First-principles data

| Crystal | Symmetry | Case | Theory | Remark | Calculated E<sub>gap</sub> [eV] | measured |
|---|---|---|---|---|---|---|
| ordered Sn<sub>0.5</sub>Ge<sub>0.5</sub>S<sub>0.25</sub>Se<sub>0.75</sub> | Pm | 2D form, 1 layer | HSE06@PBE | - | 1.18 | - |
| ordered Sn<sub>0.5</sub>Ge<sub>0.5</sub>Se<sub>0.5</sub>Te<sub>0.5</sub> | Pm | 2D form, 1 layer | HSE06@PBE | - | 1.15 | - |
| (0001) InGaO<sub>3</sub> surface | R-3 | 19.1 Å film | DFT (PBE) | - | 1.54 | bulk InGaO3 (β-Ga2O3 type, C2/m): band gap 3.3 eV (approximate) |
| (0 0 1) perovskite CaSnO<sub>3</sub> surface | - | 8.4 Å film | DFT-LDA | - | 1.13 | bulk CaSnO3 (perovskite, Pnma): optical gap 4.44 eV |
| (0 1 0) ZnTiO<sub>3</sub> surface | Pna2<sub>1</sub> | 7.6 Å film | PBE+U | - | 3.17 | bulk ZnTiO3 (R-3): band gap 3.06 eV |
| Ga2AsN | Cm | - | GLLB-SC | - | 0.98 | - |
| ThSi2 | I41/amd | - | r²SCAN+SOC | - | 0.00 | band gap 0 eV (a metal, no gap) |
| ZrSeTe | P-3m1 | - | PBE+D3(BJ) | - | 0.00 | - |
| ZrSSe | P-3m1 | 2D form, 2 layers | PBE0@PBE | - | 2.18 | ZrSSe (P-3m1): band gap 1.46 eV (single crystal, n-type, approximate) |
| chalcopyrite MgSiN<sub>2</sub> | - | - | HSE06@PBE | - | 4.79 | MgSiN2 (wurtzite-type superstructure, orthorhombic, Pna21): band gap 5.6 eV (powder, X-ray absorption and emission spectroscopy) |
| 2H-VS2 | P63/mmc | - | PBE+D3(BJ) | - | 0.00 | - |
| GaTe | R3m | - | PBE+D3(BJ) | doubtful: the gap is so narrow that the bands may be crossed or inverted | 0.10 | GaTe (layered, C2/m): band gap 1.8 eV (0 K) |